First-principles data

Al₂GaPAs₂ in I-4m2; GFN1-xTB (tight binding); shear modulus (Hill average): 32.03 GPa; Young's modulus (Hill average): 82.55 GPa; elastic constant C11: 115.3 GPa; elastic constant C12: 30.50 GPa; elastic constant C13: 50.59 GPa; elastic constant C33: 91.28 GPa
GaIn₂AsSb₂ in C2/m, 50% unlike-species pairs, C2 ordering; PET-MAD-S 1.6 (machine-learned potential); shear modulus (Hill average): 21.15 GPa; Young's modulus (Hill average): 56.28 GPa; highest zone-centre vibration of the computed cell: 154.7 cm⁻¹; energy relative to the Imm2 order: -5.148 meV/atom; Poisson's ratio (Hill average): 0.331; longitudinal speed of sound in a polycrystal: 3.486 km/s
B₂NP in P3m1; PET-OMat-S (machine-learned potential); shear modulus (Hill average): 179.6 GPa; Young's modulus (Hill average): 419.3 GPa; elastic constant C11: 426.5 GPa; elastic constant C12: 76.82 GPa; elastic constant C13: 75.83 GPa; elastic constant C33: 602.1 GPa
YGa2Al3N6 in Cm; PET-OMat-S (machine-learned potential); shear modulus (Hill average): 70.85 GPa; Young's modulus (Hill average): 185.3 GPa
wurtzite BeTe; PBEsol; shear modulus (Hill average): 40.50 GPa; Young's modulus (Hill average): 99.22 GPa; elastic constant C11: 119.0 GPa; elastic constant C12: 35.63 GPa; elastic constant C13: 23.34 GPa
HfNiLi₂S₄ in P2/m; PBEsol; shear modulus (Hill average): 32.51 GPa; Young's modulus (Hill average): 81.77 GPa
TiC₃O₈ in C2; MACE-MPA-0 (machine-learned potential); shear modulus (Hill average): 56.77 GPa; Young's modulus (Hill average): 130.8 GPa; Poisson's ratio (Hill average): 0.152; longitudinal speed of sound in a polycrystal: 6.682 km/s; transverse speed of sound in a polycrystal: 4.282 km/s; elastic Debye temperature: 661.9 K
GaSb; RPBE+D3; shear modulus (Hill average): 29.56 GPa; Young's modulus (Hill average): 73.48 GPa; elastic constant C11: 74.76 GPa; elastic constant C12: 34.07 GPa; elastic constant C44: 37.97 GPa; Poisson's ratio (Hill average): 0.243 [experiment: shear modulus 34.2 GPa (isotropic average of measured elastic constants), Young's modulus 88 GPa (zincblende, isotropic polycrystal average), C11 88.38 GPa (zinc blende, 300 K), C12 40.33 GPa (single crystal, 293 K, ultrasonic), C44 43.16 GPa (single crystal, 298 K), Poisson's ratio 0.3 (sphalerite)]
ordered InAs₀.₇₅P₀.₂₅ in P-43m; PBE+D3; shear modulus (Hill average): 25.57 GPa; Young's modulus (Hill average): 66.55 GPa; elastic constant C11: 78.09 GPa; elastic constant C12: 44.58 GPa; elastic constant C44: 33.95 GPa
ordered Ga₀.₅Al₀.₅Sb₀.₂₅As₀.₇₅ in R3m; GFN1-xTB (tight binding); shear modulus (Hill average): 25.76 GPa; Young's modulus (Hill average): 67.59 GPa; elastic constant C11: 99.71 GPa; elastic constant C12: 42.93 GPa; elastic constant C13: 36.37 GPa; elastic constant C33: 107.9 GPa
K6ZnTe4 in P63mc; PET-MAD-S 1.6 (machine-learned potential); shear modulus (Hill average): 7.84 GPa; Young's modulus (Hill average): 20.27 GPa; elastic constant C11: 31.16 GPa; elastic constant C12: 11.93 GPa; elastic constant C13: 13.12 GPa; elastic constant C33: 16.07 GPa
ordered In₀.₂₅Ga₀.₇₅Se in P3m1; PET-MAD-S 1.6+D3(BJ) (machine-learned potential); shear modulus (Hill average): 18.35 GPa; Young's modulus (Hill average): 46.12 GPa; elastic constant C11: 90.19 GPa; elastic constant C12: 26.24 GPa; elastic constant C13: 11.44 GPa; elastic constant C33: 37.38 GPa
Ge; RPBE; shear modulus (Hill average): 39.75 GPa; Young's modulus (Hill average): 97.67 GPa; elastic constant C44: 48.70 GPa; transverse speed of sound in a polycrystal: 2.895 km/s; elastic Debye temperature: 324.6 K [experiment: shear modulus 56.6 GPa (diamond, isotropic polycrystal average), Young's modulus 132 GPa, C44 67.1 GPa (at room temperature, by ultrasonic waves, on a single crystal), transverse speed of sound 3.1 km/s (293 K), Debye temperature 360 K (diamond, mean value)]
AuPdSn2 in P-31m; MACE-MPA-0 (machine-learned potential); shear modulus (Hill average): 21.31 GPa; Young's modulus (Hill average): 58.81 GPa; elastic constant C11: 101.5 GPa; elastic constant C12: 79.35 GPa; elastic constant C13: 54.31 GPa; elastic constant C33: 158.7 GPa
TiSnPb₂O₆ in Pmm2; MACE-MPA-0 (machine-learned potential); shear modulus (Hill average): 33.32 GPa; Young's modulus (Hill average): 86.76 GPa; Poisson's ratio (Hill average): 0.302; longitudinal speed of sound in a polycrystal: 3.933 km/s; transverse speed of sound in a polycrystal: 2.095 km/s; elastic Debye temperature: 283.8 K
BaMnPBi in I4/mmm; PBE; shear modulus (Hill average): 28.09 GPa; Young's modulus (Hill average): 69.47 GPa; largest spin moment on one atom: 3.461 μB; Poisson's ratio (Hill average): 0.237; longitudinal speed of sound in a polycrystal: 3.536 km/s; transverse speed of sound in a polycrystal: 2.077 km/s
ordered W₃Ga₀.₅Al₀.₅ in Pm-3; PET-OMat-S (machine-learned potential); shear modulus (Hill average): 115.8 GPa; Young's modulus (Hill average): 301.2 GPa; elastic constant C11: 472.1 GPa; elastic constant C12: 141.3 GPa; elastic constant C44: 90.95 GPa
ZrCaSb₂ in R-3m; MACE-MPA-0 (machine-learned potential); shear modulus (Hill average): 31.57 GPa; Young's modulus (Hill average): 78.46 GPa; elastic constant C11: 90.84 GPa; elastic constant C12: 20.13 GPa; elastic constant C13: 38.75 GPa; elastic constant C33: 80.72 GPa
RuFeTe2Se2 in P2/m; PBE (remark: doubtful); shear modulus (Hill average): 72.15 GPa; Young's modulus (Hill average): 176.8 GPa; Poisson's ratio (Hill average): 0.225; longitudinal speed of sound in a polycrystal: 5.101 km/s; transverse speed of sound in a polycrystal: 3.038 km/s; elastic Debye temperature: 367.8 K
cubic perovskite CsCaCl3 in Pm-3m; PBE+D3; shear modulus (Hill average): 16.62 GPa; Young's modulus (Hill average): 41.71 GPa; elastic constant C11: 58.61 GPa; elastic constant C12: 13.28 GPa; elastic constant C44: 13.48 GPa
NaLaHf2O6 in P4/mmm; PBEsol; shear modulus (Hill average): 88.15 GPa; Young's modulus (Hill average): 227.4 GPa; elastic constant C11: 348.1 GPa; elastic constant C12: 67.55 GPa; elastic constant C13: 106.1 GPa
chalcopyrite AlAgTe₂; PET-OMAD-S (machine-learned potential); shear modulus (Hill average): 16.35 GPa; Young's modulus (Hill average): 43.99 GPa; elastic constant C11: 62.77 GPa; elastic constant C12: 40.73 GPa; elastic constant C13: 40.57 GPa; elastic constant C33: 58.29 GPa
Pb5Sn2S5Se2 in R3m; PET-OMAD-S (machine-learned potential); shear modulus (Hill average): 24.47 GPa; Young's modulus (Hill average): 63.60 GPa; elastic constant C11: 85.39 GPa; elastic constant C12: 29.05 GPa; elastic constant C13: 44.79 GPa; elastic constant C33: 67.91 GPa
Pd; PET-MAD-S 1.6 (machine-learned potential); shear modulus (Hill average): 39.28 GPa; Young's modulus (Hill average): 109.6 GPa; energy relative to the hcp structure: -32.65 meV/atom; Poisson's ratio (Hill average): 0.395; longitudinal speed of sound in a polycrystal: 4.369 km/s; transverse speed of sound in a polycrystal: 1.819 km/s [experiment: shear modulus 48 GPa (fcc, 293 K), Young's modulus 113 GPa (fcc), Poisson's ratio 0.39 (296 K, annealed), longitudinal speed of sound 4372 m/s (polycrystal, 293 K), transverse speed of sound 1.958 km/s (298 K, quasi-isotropic)]
AlV₆SiC₄ in P-6m2; PET-OMat-S (machine-learned potential); shear modulus (Hill average): 141.9 GPa; Young's modulus (Hill average): 343.8 GPa; elastic constant C11: 361.9 GPa; elastic constant C12: 81.76 GPa; elastic constant C13: 134.3 GPa; elastic constant C33: 370.4 GPa
Zn₂HgSe₃ in Immm; MACE-MPA-0 (machine-learned potential); shear modulus (Hill average): 22.63 GPa; Young's modulus (Hill average): 60.29 GPa
Cu3Au-type Zn₃Ti; SevenNet-l3i5 (machine-learned potential); shear modulus (Hill average): 36.35 GPa; Young's modulus (Hill average): 97.35 GPa; elastic constant C11: 132.3 GPa; elastic constant C12: 84.92 GPa; elastic constant C44: 48.41 GPa; Poisson's ratio (Hill average): 0.339
Al₃NPAs in P3m1; PET-OMAD-S (machine-learned potential); shear modulus (Hill average): 36.36 GPa; Young's modulus (Hill average): 96.23 GPa; elastic constant C11: 128.5 GPa; elastic constant C12: 66.03 GPa; elastic constant C13: 58.13 GPa; elastic constant C33: 207.7 GPa
ordered Mg₀.₇₅Zn₀.₂₅O in P4/mmm; optB86b-vdW; shear modulus (Hill average): 110.7 GPa; Young's modulus (Hill average): 271.1 GPa; energy relative to the Cmmm structure: 1.41 meV/atom
ZnBe₂Cd₂Te₅ in R3m; SevenNet-0 (machine-learned potential); shear modulus (Hill average): 13.61 GPa; Young's modulus (Hill average): 37.01 GPa; elastic constant C11: 64.70 GPa; elastic constant C12: 34.22 GPa; elastic constant C13: 30.74 GPa; elastic constant C33: 73.98 GPa
TaK₂SbO₆ in Fm-3m; SevenNet-l3i5 (machine-learned potential); shear modulus (Hill average): 112.1 GPa; Young's modulus (Hill average): 277.6 GPa; Poisson's ratio (Hill average): 0.238; longitudinal speed of sound in a polycrystal: 7.309 km/s; transverse speed of sound in a polycrystal: 4.286 km/s; elastic Debye temperature: 602.0 K
BaSr2Sb2 in Cmc21; PET-OMat-S (machine-learned potential); shear modulus (Hill average): 11.77 GPa; Young's modulus (Hill average): 30.29 GPa